At the DFT-PBE level, ordered Ga0.75Al0.25P0.5As0.5 (Cm, No. 8) (uniaxially strained by +0.75% along [001]) shows a longest distance from Al to its first shell of neighbours of 2.488 Å and a mean transverse strain of -0.164 %.

At the PBEsol0 level, O4ScTa (P-4m2, No. 115) shows a calculated band gap of 4.78 eV.

According to HSE06@PBE, MgCdZn2O4 (Pm) (+2% biaxial strain in the (100) plane) has a calculated band gap of 2.33 eV.

According to DFT-PBE, CuAu-ordered GaAlN2 (P-4m2) has a density of 4.618 g/cm³, a mean distance to the nearest neighbour of 1.924 Å, a lattice constant a of 3.169 Å, a lattice constant c of 4.465 Å and a shortest distance from Ga to another atom of 1.969 Å.

According to MACE-MPA-0 (machine-learned potential), CoGe3Pd3Si (Pm, No. 6) has a formation energy of -0.42 eV/atom.

According to DFT-PBEsol, HfW2Mo3N6 (P-3m1) (+1.5% biaxial strain in the (11-20) plane) has a density of states within about 0.4 eV of the Fermi level of 0.412 states/eV per atom, an energy relative to the unstrained cell of 10.35 meV/atom and a mean in-plane stress, positive in tension of 10.94 GPa.

At the rev-vdW-DF2 level, CdMoO6Te (P-42_1m, No. 113) (under biaxial strain of +2.4% in the (001) plane) shows a volume of 14.6 Å³/atom. In experiments on unstrained CdMoO6Te (P-421m), the volume is 14.05 Å³/atom (diffraction).

At the DFT (LDA) level, SnReSe4 (P-3m1) (at 0.5 GPa) shows a density of states within about 0.2 eV of the Fermi level of 0.511 states/eV per atom, a spin polarisation near the Fermi level of 38.18 % and a largest spin moment on one atom of 0.810 μB.

At the DFT-PBEsol level, Ge3W5 (P6_3/mcm, No. 193) (under biaxial strain of +0.75% in the (0001) plane) shows a lattice constant a of 7.420 Å, a lattice constant c of 5.116 Å, a density of 15.48 g/cm³, a mean distance to the nearest neighbour of 2.557 Å, a shortest distance from W to its first shell of neighbours of 2.557 Å and a longest distance from W to its first shell of neighbours of 3.222 Å.

According to rVV10, Mo2NbS10Sn2 (P-3m1, No. 164) has a formation energy of -0.64 eV/atom.

At the DFT-PBEsol level, Cu3Pd3Sn2 (Pmm2, No. 25) shows a density of 10.45 g/cm³, a mean distance to the nearest neighbour of 2.704 Å, a lattice constant a of 4.372 Å, a lattice constant b of 5.664 Å, a lattice constant c of 4.796 Å and a mean distance from the Pd site to its 12 nearest neighbours of 2.762 Å.

According to DFT-HSE06, a 2D form of GeSe has an electron affinity of 3.16 eV.